DFT results

Q: What does r²SCAN give for an isolated Na solute atom in YZr$_2$N$_3$ [I4/mmm]?
A: The sodium heat of solution is -0.52 eV, the dissolution energy of sodium at saturation is -0.21 eV and the ΔV$_{rel}$(Na) is 2.0 Å3.

Task: estimate the vdW-DF-cx result for Bi$_4$SiSe$_7$ [P-3m1].
Answer: E$_f$ -0.30 eV/atom

Task: estimate the r²SCAN result for CeRuSn [C2/m].
Answer: E$_f$ -0.70 eV/atom

Q: What does r²SCAN give for Sr$_{22}$Nb$_{10}$O$_{47}$ [P1]?
A: The ρ$_{calc}$ is 5.08 g/cm3, the decomposition energy (negative if stable) is 36 meV atom⁻¹ and the cohesive energy of the solid is 6.14 eV/atom.

Q: What does r²SCAN give for the (112) surface of Pd3Zn [I4/mmm]?
A: The E$_{surf}$ is 1.39 J/m².

Q: What does r2SCAN+U give for Na$_2$Ni$_7$O$_{14}$ (01-1) [P-1]?
A: The E$_{surf}$ is 0.37 J/m².

Q: What does r²SCAN give for yttrium orthoaluminate [P6$_3$cm]?
A: The elastic shear modulus is 93 GPa and the modulus of elasticity in tension is 238 GPa.

Q: What does r2SCAN+D4 give for Sb$_2$AsSe$_2$ [R-3m]?
A: The elastic shear modulus is 12 GPa and the modulus of elasticity in tension is 33 GPa.

Q: What does r2SCAN+rVV10 give for MgGa$_2$SnN$_4$ [Pmn2$_1$]?
A: The V/N is 12.5 Å³/atom.

Q: What does r²SCAN give for Au$_3$AsS$_4$ (110) [I-42m] (remark: perhaps lowered by a distortion)?
A: The E$_{surf}$ is 0.05 J/m².

Task: estimate the r²SCAN result for CaNd$_5$In$_3$ (10-10) [P-62m].
Answer: work function Φ 3.43 eV

Q: What does HSE06 give for PrPaO4 [I41/amd] (remark: 4f levels left out)?
A: The calculated min. direct gap is 4.57 eV and the calculated SOC-corrected band gap is 4.25 eV.

Task: estimate the r2SCAN+rVV10 result for AgCuIn$_2$Sn$_2$S$_8$ [C222$_1$].
Answer: B$_0$ 78 GPa

Task: estimate the r2SCAN+U with 4 eV on Mn result for LiAg$_3$Mn$_2$O$_6$ (13-1) [C2/m] (on: cation, u: Mn 4).
Answer: NH$_3$ adsorption energy at a metal or metalloid cation site -1.04 eV

Q: What does r2SCAN+rVV10 give for the (411) surface of Ca5Pt3 [I4/mcm]?
A: The work function Φ is 2.99 eV.

Q: What does r2SCAN+rVV10 give for Pb$_4$SBr$_6$ [Cm]?
A: The E$_f$ is -0.96 eV/atom.

Q: What does HSEsol give for Cu$_7$In$_8$SnTe$_{16}$ [I-4]?
A: The ρ$_{calc}$ is 5.94 g/cm3 and the decomposition energy (negative if stable) is 73 meV atom⁻¹.

Q: What does r2SCAN+rVV10 give for the (103) surface of Zn2OS [I-42d]?
A: The E$_{surf}$ is 1.01 J/m².

Q: What does r²SCAN give for Sc$_2$PdAg (110) [P4/mmm]?
A: The work function Φ is 3.57 eV.

Q: What does BEEF-vdW against the same mixture relaxed again give for LaNi$_6$Ge$_4$ [P-6m2] (compare: mixture)?
A: The BEEF-vdW energy relative to the mixture of competing phases is 11 meV atom⁻¹.

Q: What does r²SCAN give for Cu$_3$GaO$_6$ [Cmmm]?
A: The ρ$_{calc}$ is 6.06 g/cm3 and the cohesive energy of the solid is 4.05 eV/atom.

Q: What does r²SCAN give for Ba$_4$AgAuO$_6$ [Cmcm]?
A: The V/N is 18.3 Å³/atom.
In experiments on it, the volume is 18.22 Å³/atom (diffraction).

Q: What does HSE06 give for scheelite-type silver pertechnetate?
A: The calculated band-gap energy is 2.55 eV.

Q: What does HSE06 give for sodium trivanadate [P2$_1$/m]?
A: The calculated min. direct gap is 3.37 eV.